{"compound": "monoclinic Ac7K4Cl25", "space_group": "Pm", "method": "HSEsol", "theoretical least direct gap [eV]": 5.87, "density [g/cm³]": 4.23, "energy above competing phases [meV/atom]": 20}
{"compound": "triclinic Lu2Ba2O4Te", "space_group": "P-1", "method": "DFT (PBE)", "volume [Å³/atom]": 22.4}
{"compound": "cubic AlIrCoFe", "space_group": "F-43m", "method": "r2SCAN meta-GGA", "net magnetic moment [μB/atom]": 1.25}
{"compound": "rhombohedral LuKS2", "space_group": "R-3m", "method": "DFT (PBE)", "volume [Å³/atom]": 25.1, "measured": "volume = 24.61 Å³/atom (301 K, diffraction)"}
{"compound": "Hf2RuIr", "space_group": "Fm-3m", "method": "r2SCAN meta-GGA", "bulk modulus [GPa]": 205}
{"compound": "tetragonal FeClF2", "space_group": "I41/amd", "method": "r2SCAN+U", "largest atomic moment [μB]": 3.99, "magnetisation [T]": 0.00, "lead of parallel spins over the best other order [meV per magnetic atom]": -102}
{"compound": "hexagonal PbCs2F6", "space_group": "P-62m", "method": "HSEsol", "volume [Å³/atom]": 17.1}
{"compound": "cubic BiDyBa2O6", "space_group": "Fm-3m", "method": "r2SCAN meta-GGA", "remark": "4f levels left out", "theoretical band gap [eV]": 2.73}
{"compound": "orthorhombic ZnSeO3", "space_group": "Pnma", "method": "HSE06 hybrid DFT", "theoretical band gap [eV]": 5.18}
{"compound": "rhombohedral CaCO3", "space_group": "R3m", "method": "HSE06 hybrid DFT", "theoretical least direct gap [eV]": 6.40, "density [g/cm³]": 2.86, "energy above competing phases [meV/atom]": 72, "measured": "CaCO3 (calcite, R-3c): density = 2.71 g/cm³ (at STP)"}
{"compound": "Ni3Mo2O8(SeO3)", "space_group": "P-1", "method": "r2SCAN+U", "largest atomic moment [μB]": 1.69, "magnetisation [T]": 0.00, "lead of parallel spins over the best other order [meV per magnetic atom]": -1}
{"compound": "orthorhombic B2O3", "space_group": "Cmcm", "method": "r2SCAN+rVV10", "shear modulus [GPa]": 47.3, "Young's modulus [GPa]": 113, "measured": "B2O3 (amorphous): shear modulus = 6.9 GPa; B2O3 (amorphous, glass): Young's modulus = 17.4 GPa (ultrasonic)"}
{"compound": "monoclinic CuNiO5P", "space_group": "C2/c", "method": "r2SCAN meta-GGA", "net magnetic moment [μB/atom]": 0.00}
{"compound": "cubic Ni7O8", "space_group": "Fm-3m", "method": "PBE+U", "static dielectric constant": 11.4}
{"compound": "monoclinic VCrF4", "space_group": "P21/c", "method": "r2SCAN+U", "density [g/cm³]": 4.23}
{"compound": "rhombohedral Ag4Y4O9", "space_group": "R3m", "method": "r2SCAN meta-GGA", "largest atomic moment [μB]": 0.63, "magnetisation [T]": 0.00, "lead of parallel spins over the best other order [meV per magnetic atom]": -93}
{"compound": "CsZn3ScTe5", "space_group": "R3m", "method": "r2SCAN meta-GGA", "density [g/cm³]": 5.30, "energy above competing phases [meV/atom]": 33, "cohesive energy [eV/atom]": 2.96}
{"compound": "tetragonal RuMgPu2", "space_group": "I4/mmm", "method": "DFT (PBE)", "theoretical band gap [eV]": 0.00}
{"compound": "orthorhombic Al3Ni2Co3Zr4", "space_group": "Amm2", "method": "r2SCAN+rVV10", "volume [Å³/atom]": 14.7}
{"compound": "CaAuIn", "space_group": "Pnma", "method": "r2SCAN meta-GGA", "bulk modulus [GPa]": 65}
{"compound": "tetragonal TiKCs2F6", "space_group": "I4/mmm", "method": "r2SCAN meta-GGA", "formation energy [eV/atom]": -3.36}
{"compound": "tetragonal MgLi2S2", "space_group": "P-4m2", "method": "r2SCANh", "net magnetic moment [μB/atom]": 0.00}
{"compound": "CuScS2", "space_group": "P3m1", "method": "HSE06 hybrid DFT", "bulk modulus in HSE06 [GPa]": 83, "shear modulus in HSE06 [GPa]": 38, "Young's modulus in HSE06 [GPa]": 98}
{"compound": "tetragonal Ru4FeTiSc2", "space_group": "I41/amd", "method": "r2SCAN meta-GGA", "net magnetic moment [μB/atom]": 0.00}